{"formula": "spinel ZnGa2O4", "sg": "Fd-3m, #227", "case": "ε_[110] = -1.5%, uniaxial", "xc": "SevenNet-0+D3(BJ) (machine-learned potential)", "remark": "without LO-TO splitting", "highest zone-center phonon frequency [cm-1]": 679, "measured": "unstrained ZnGa2O4 (Fd-3m): highest zone-centre phonon = 714 cm⁻¹ (Raman)"}
{"formula": "Si3GeSn2", "sg": "P3m1, #156", "case": "biaxial ε∥ = -0.75%, (0001) plane", "xc": "r2SCAN meta-GGA", "volume [Å³/atom]": 24.9}
{"formula": "BaAuGa3", "sg": "I4mm, #107", "xc": "PET-MAD-S 1.6 (machine-learned potential)", "lowest optical phonon at the zone centre (negative if imaginary) [cm⁻¹]": 64.98}
{"formula": "BeCN2", "sg": "I-4m2, #119", "case": "under 5 GPa pressure", "xc": "mTASK", "theoretical smallest direct gap [eV]": 5.546}
{"formula": "Sr4SbBiO", "sg": "I4mm", "xc": "r2SCAN meta-GGA", "static dielectric constant": 17.7}
{"formula": "1T-PdSe2", "sg": "P-3m1, #164", "xc": "BEEF-vdW", "lowest optical phonon at the zone centre (negative if imaginary) [cm⁻¹]": 116.3}
{"formula": "RbCsZn2As2", "sg": "P-3m1", "xc": "HSE06 hybrid DFT", "volume [Å³/atom]": 30.1}
{"formula": "InSb", "sg": "P4_2/mnm, #136", "xc": "M06-2X", "theoretical band gap [eV]": 2.84, "measured": "InSb (sphalerite, F-43m): band gap = 0.17 eV (300 K, direct)"}
{"formula": "In4NSb3", "sg": "Pmm2, #25", "xc": "r2SCAN meta-GGA", "density of states within about 0.4 eV of the Fermi level [states/eV per atom]": 0.139, "highest zone-centre vibration of the computed cell [cm⁻¹]": 474.2}
{"formula": "Nb5AlC2", "sg": "P-6m2, #187", "xc": "OFR2", "theoretical band gap [eV]": 0.00}
{"formula": "Sr6STeSe4", "sg": "C2/m, #12", "xc": "HSE06 hybrid DFT", "theoretical band gap [eV]": 2.94}
{"formula": "ordered Mg0.75Cd0.25O", "sg": "P-6m2, #187", "xc": "HSE06 hybrid DFT", "theoretical smallest direct gap [eV]": 3.155}